SnS [Pnma] | PET-OMat-S (machine-learned potential) | volume 25.7 Å³/atom [observed: volume 24.54 Å³/atom (diffraction)]
In<sub>4</sub>AsN<sub>3</sub> [P-43m, No. 215] | PBE | volume 19.0 Å³/atom
intermetallic RuNiAl<sub>2</sub> [P4/mmm, No. 123] | PBE | volume 12.9 Å³/atom
vanadium aluminum boride (V<sub>2</sub>AlB<sub>2</sub>) [Cmmm, No. 65] | PBEsol | volume 10.1 Å³/atom
MgSiN<sub>2</sub> [R3m, No. 160] | PBE | volume 11.1 Å³/atom
tungsten germanide (WGe<sub>2</sub>) [I4/mmm, No. 139] | PET-OMat-S (machine-learned potential) | volume 15.4 Å³/atom
CuPt-ordered AlGaAs<sub>2</sub> | PET-MAD-S 1.6 (machine-learned potential) | volume 22.9 Å³/atom
fluorite-type CoSi<sub>2</sub> [Fm-3m, No. 225] | PBE | volume 12.8 Å³/atom [observed: volume 12.87 Å³/atom (diffraction)]
löllingite-type RuAs<sub>2</sub> | PBEsol | volume 16.6 Å³/atom [observed: volume 16.61 Å³/atom (diffraction)]
indium gallium aluminum nitride (InGaAlN<sub>3</sub>) [Cm, No. 8] | PBEsol | volume 12.3 Å³/atom
Bi2Sb2S3TeSe2 [Pm] | r2SCAN+D3(BJ) | volume 27.5 Å³/atom
Si<sub>2</sub>CGe [R3m, No. 160] | PBE | volume 16.2 Å³/atom